ordered Sb₂S₁.₅Te₁.₅ [C2/m, #12], +2% biaxial strain parallel to (001) | LDA | strain energy per atom: 4.475 meV/atom | average in-plane normal stress (+ tensile, − compressive): 1.230 GPa
zinc tin oxide (ZnSnO₂) [Pm, #6] | MACE-MPA-0 (machine-learned potential) | mean atomic volume: 15.6 Å^3/atom
Dy-Fe-Co compound DyFeCo₄ [P6̄m2, #187], (0001) in-plane biaxial strain of +1%, no out-of-plane cell relaxation | SevenNet-l3i5 (machine-learned potential) | strain energy per atom: 2.399 meV/atom | average in-plane normal stress (+ tensile, − compressive): 2.721 GPa
ordered Sn₀.₅Ge₀.₅ [Pmma, #51], P = 6 GPa | PBEsol (remark: doubtful) | electronic DOS in a window of about ±0.2 eV centered on the Fermi energy: 0.067 states/eV per atom
ReC2 [P63/mmc] | PBEsol | mean atomic volume: 9.5 Å^3/atom
hcp Au [P63/mmc], +0.5% biaxial strain in the (11-20) plane | PBE (remark: doubtful) | electronic DOS in a window of about ±0.2 eV centered on the Fermi energy: 0.311 states/eV per atom
HfSiC2 [P3m1] | PW91 | calculated Eg (direct): 0.970 eV
SnSi₂C₃ [Cm, #8], +1.5% biaxial strain parallel to (001) | PBEsol | orientationally averaged effective hole mass (harmonic average): 0.429 mₑ
ordered W₀.₂₅Mo₀.₇₅Te₂ [P6̄m2, #187], +3% uniaxial deformation along [11̄00], cell otherwise fixed | rVV10 | average nearest-neighbor distance: 2.771 Å | shortest bond length from Te to its first coordination sphere: 2.771 Å | longest Te–neighbour distance in the first coordination sphere: 2.793 Å
tantalum vanadium carbide (TaVC₂) [P4/mmm, #123] | PBEsol | bulk elastic modulus: 328 GPa
SrO2 [I4/mmm] | optB88-vdW | mean atomic volume: 14.3 Å^3/atom; vs experimental value: volume 13.76 Å³/atom (diffraction)
ordered BaHf₀.₅Zr₀.₅O₃ [P4/mmm, #123], P = 12 GPa | PBE | calculated VBM–CBM gap: 3.44 eV
bismuth aluminum selenide (BiAlSe₃) [R3c, #161] | r2SCAN | me*: 0.49 mₑ
cubic perovskite CsCaF3 [Pm-3m], +1% biaxial strain in the (001) plane | LDA | calculated Eg (direct): 6.872 eV
PtAuSn6Bi2 [C2] | PBEsol | mean atomic volume: 25.3 Å^3/atom
SrCd2PSb [P3m1] | MACE-MPA-0 (machine-learned potential) | mean atomic volume: 27.9 Å^3/atom